Zr2HfN3 (space group Immm), (010)-oriented surface, slab thickness = 6.8 Å by r²SCAN -> DOS within ~0.2 eV of EF 0.325 states/eV per atom
stishovite (SiO2), neutral fluorine at an interstitial site, Si-rich chemical potentials, 24 atoms per supercell, biaxial ε∥ = +1.2% in (001) by PBE -> E_form 5.12 eV
calcite-type AlBO3 (space group R-3c) by r2SCANh -> calculated width of the largest electronic gap close to EF 7.850 eV, calculated highest occupied to lowest unoccupied eigenvalue gap 7.850 eV
GeSi2N4 (space group P21/m), Al substituting for Si (site 2 of 2), 1 in 8 by HSEsol -> calculated width of the largest electronic gap close to EF 4.198 eV, calculated highest occupied to lowest unoccupied eigenvalue gap 0.000 eV, cell spin magnetic moment 1 μ_B, max. atomic spin moment ms 0.268 μ_B
ordered Cd0.8Hg0.2S (space group R3m), (11-20)-oriented surface, slab thickness = 8.4 Å by LDA -> electron affinity (EA) 4.75 eV
SnGe2SiO8 (space group Pm) by mBJ -> mh* (harmonic average over directions) 1.711 m_0
NiCoZrSi2 (space group I-4m2), hafnium dopant on a zirconium site, substitution level 1/5 by r²SCAN (remark: doubtful: it includes the strain energy of another functional's geometry) -> substitution energy E_sub 0.33 eV
CrTi2N3 (space group Immm), (001)-oriented surface, slab thickness = 4.4 Å by r²SCAN (remark: doubtful: it includes the strain energy of another functional's geometry) -> surface energy σ 3.03 J/m^2
NiPdCoFe (space group Pmmm), silver dopant on an iron site, doped with 25% silver by MS2 -> DOS within ~0.4 eV of EF 0.602 states/eV per atom, electron spin polarization in an energy window around EF -52.65 %, cell spin magnetic moment 21.36 μ_B, max. atomic spin moment ms 3.185 μ_B
body-centered tetragonal ZnO by PW91 -> atomic volume 12.9 A^3/atom [observed: ZnO (P63mc): volume 11.90 Å³/atom (298 K, diffraction)]
AlGa3In3BN8 (space group Cm) by LDA (remark: doubtful: it includes the strain energy of another functional's geometry) -> enthalpy of mixing ΔH_mix from the Cm end members In3Ga3Al2N8 and In3Ga3B2N8 35.19 meV atom⁻¹
CuAu-ordered Al0.5In0.5As, ε_biaxial = +2.4%, strain plane (001) in the ordered-cell basis by PBEsol -> lattice parameter a 4.258 Å, lattice constant c 5.704 Å
Ca2Mg4AsN3 (space group Cm) by PBE -> lattice parameter a 14.50 Å, length of lattice vector b 3.705 Å, lattice constant c 6.623 Å
fergusonite NbYO4, neutral yttrium antisite on the niobium site, 24-site supercell, all Δμ = 0 relative to the elemental phases by r²SCAN (remark: doubtful) -> E_form 3.76 eV
In2CaSi2 (space group P4mm) by LDA -> DOS within ~0.4 eV of EF 0.200 states/eV per atom
L10 PtCo (space group P4/mmm), (110)-oriented surface, slab thickness = 11.4 Å by PBE -> avg. NN distance rNN 2.598 Å, film thickness (nucleus to nucleus) 9.495 Å, shortest interatomic contact 2.559 Å